DFT results

Crystal; Space group; System; Theory; Remark; Calculated band gap [eV]; measured
MgAsPN4; #9; -; HSE; -; 4.12; -
LiAlSe2; #122; -; evGW0@r²SCAN; -; 4.76; LiAlSe2 (Pna21): band gap 3.6 eV (powder, optical band gap)
BaSnF4; #38; -; DD-r²SCANH; -; 5.99; -
Nb5Hf; #12; -1.5% uniaxial strain along [100], other dimensions held; r²SCAN+SOC; -; 0.00; -
InGa2Al3As4BiSb; Cm; -; HSE; -; 0.51; -
PbVAsO6; #149; -; HSE; -; 1.60; -
BiNbO4; #36; +2.25% uniaxial strain along [010]; HISS; -; 4.29; unstrained BiNbO4 (phase not stated): band gap 2.6 eV
Cu3AuF8; #12; -; r²SCAN+D3(BJ); not the ground state; 0.95; -
BeCdZn2Se4; #8; -; HSE; -; 2.39; -
Cu2O3; Fdd2; -; HSE; -; 1.43; -
Li2RaGeSe4; #121; -1.6% biaxial strain in the (001) plane; HSE; -; 2.43; -
Cs2BeO2; #139; -; PBEsol+D3(BJ); -; 2.85; -
DyCu3Ga2; #191; -; GGA-PBEsol; -; 0.00; -
InGa4P5; #44; on the lattice of InGa4As5; r²SCAN; -; 1.04; -
LiSr2AgSb2; P-6m2; -; WC; -; 0.35; -
K2Te5; #12; -; HSEsol; -; 0.61; -
B20 PdAl; -; +0.75% shear strain between [110] and [001]; HSE; -; 0.00; -
Al2PAsO8; #65; on the lattice of Al2PSbO8; M06-SX; -; 3.54; -
CdBe4SSe4; #119; -; DD-r²SCANH; -; 3.75; -
Rb4Na2PAs; #187; -; GGA-PBEsol; -; 0.21; -
Mg2CdSe3; #9; -; DFT-LDA; -; 1.67; -
Sc6In3P2N; #12; -; r²SCAN; -; 0.00; -
AlBNAs; Pmm2; -; GGA-PBEsol; -; 0.00; -
CaAg2In; #225; at 1.5 GPa; N12-SX; -; 0.00; -